r²SCAN, from the optical spectrum gives ScTi$_{2}$N$_{2}$ in Immm a ħω_p (Drude) of 3.98 eV.
r²SCAN+rVV10 gives NaSn$_{3}$Se$_{4}$(130) surface in Cmmm a surface energy γ of 0.36 J/m².
r2SCAN gives Er3Ag2Ga9 in Immm a formation enthalpy of -0.47 eV per atom.
r2SCAN gives Sc$_{4}$Ru$_{3}$Ga in R-3m a formation enthalpy of -0.65 eV per atom.
r2SCAN gives PdGa$_{2}$(111) surface in Fm-3m a work function of 4.30 eV.
r²SCAN+rVV10 predicts that SrCa$_{5}$O$_{6}$ in C2/m has a formation enthalpy of -3.22 eV per atom.
HSE06 gives scheelite-type SrMoO$_{4}$ a computed minimum direct band gap of 5.24 eV and a computed band gap including spin-orbit coupling of 5.23 eV.
r2SCAN gives spinel ZnIn$_{2}$O$_{4}$ in Fd-3m a κ$_{L}$ along a at room temperature (BTE, r2SCAN) of 18.20 W/(m K), a κ$_{ph}$(300 K) parallel to b from the Peierls–Boltzmann equation at the r²SCAN level of 18.20 W/(m K), a r2SCAN BTE lattice thermal conductivity along c at room temperature of 18.20 W/(m K), a thermal-conductivity-weighted median phonon mean free path at room temperature from r2SCAN BTE calculations of 123.2 nm, a lattice contribution to the thermal conductivity at room temperature (directional average, single isotope per element, r2SCAN + BTE) of 18.40 W/(m K) and a 4-phonon to total scattering rate ratio for heat-carrying modes (phonon BTE, r2SCAN, 300 K) of 5.4 %.
When Ba2ZnSb2 (Ibam) is measured, the volume is 35.37 Å³/atom (200 K, diffraction). r2SCAN gives Ba$_{2}$ZnSb$_{2}$ in Ibam a volume per atom of 36.2 Å³ per atom.
Boltzmann equation in the hybrid HSE06 gives NiPtF$_{6}$ in R-3 (temperature: 300) an average phonon linewidth-to-frequency ratio at room temperature from the Boltzmann transport equation with HSE06 of 2.30 % and a proportion of lattice thermal conductivity due to interband phonon tunnelling at room temperature (Boltzmann transport, HSE06) of 3.00 %.
HSEsol, of the electrons alone, at long wavelengths predicts that Cs$_{3}$Er$_{5}$P$_{6}$S$_{24}$ in Cc has a linear birefringence of 0.093 and an index of refraction of 2.016.
r2SCAN gives β-ZnMoO$_{4}$ a bulk elastic modulus of 148 GPa.
Measurements on DyNbO4 (C2/c) find a static permittivity of 17.8 (ceramic, microwave frequency (GHz)). r2SCAN gives DyNbO4 in I41/amd a static relative permittivity of 12.4.
r²SCAN0 gives Ca$_{3}$MgO$_{4}$ in Cmmm a computed minimum direct band gap of 6.81 eV, a ρ of 3.45 g cm⁻³ and a signed distance to the hull of all other phases (positive above) of 92 meV/atom.
r2SCAN gives Li$_{6}$Ir$_{2}$Zn in P-3m1 a magnetic moment of 0.00 μ_B/atom.
r2SCAN gives Al4SiO7 in Pmn21 a ρ of 2.62 g cm⁻³, a signed distance to the hull of all other phases (positive above) of 300 meV/atom and a cohesive energy of the solid of 6.08 eV per atom.
derived from AMSET without the carriers' screening of phonons (r²SCAN's bands fitted to HSE06's, with spin-orbit coupling), and from the phonons' Boltzmann equation (r²SCAN+rVV10) gives LiCd$_{2}$InTe$_{4}$ in I-42m a maximum n-type thermoelectric figure of merit at 600 K (κ$_{L}$ scaled from 300 K) of 0.139.
Boltzmann equation in r²SCAN+rVV10 predicts that La$_{2}$GaN$_{3}$ in C2/c has a relative coherence contribution to the lattice thermal conductivity at room temperature (BTE, r2SCAN) of 13.15 %, a lattice thermal conductivity anisotropy ratio κ$_{max}$/κ$_{min}$ at room temperature (BTE, r2SCAN) of 1.07, a κ$_{lat}$ along the lowest-conductivity axis (T = 300 K, BTE, r²SCAN) of 3.14 W/(m K), an average relative linewidth ⟨Γ/ω⟩ at room temperature from the r2SCAN phonon Boltzmann equation of 2.50 % and an average κ$_{L}$ at room temperature (BTE, r2SCAN) of 3.21 W/(m K).
r2SCAN predicts that Y4InSe3 in I4/mmm has a volume per atom of 25.6 Å³ per atom.
HSE06 predicts that Ga$_{4}$Cr$_{2}$O$_{9}$ in P-3c1 has a computed bandgap energy of 4.91 eV.
HSE06 with independent particles, at 671 nm predicts that hausmannite (Mn$_{3}$O$_{4}$) (wavelength: 671) has a real part of the refractive index at 671 nm from HSE06 bands (provided the direct gap exceeds the photon energy) of 2.16 and a HSE06 birefringence at 671 nm (if below the direct band gap) of 0.306.
HSE06 predicts that ordered HgGeSb$_{1.5}$P$_{0.5}$ in C2 has a computed bandgap energy of 0.00 eV.
r2SCAN predicts that ferroelectric LiTaO$_{3}$ has an EPC constant λ at an n-type doping level of 0.1 electrons/atom (r2SCAN) of 0.36, a r2SCAN logarithmically averaged phonon energy ħω_log with 0.1 added electrons per atom of 33.0 meV, an anisotropic T$_{c}$ at a doping of 0.1 electrons per atom (r2SCAN) of 0.8 K and a SC transition temperature (r2SCAN, electron-doped, 0.1 e⁻/atom) of 0.7 K.
r²SCAN+U gives Li$_{7}$V$_{5}$O$_{12}$ in C2/m a magnetic moment of 0.00 μ_B/atom.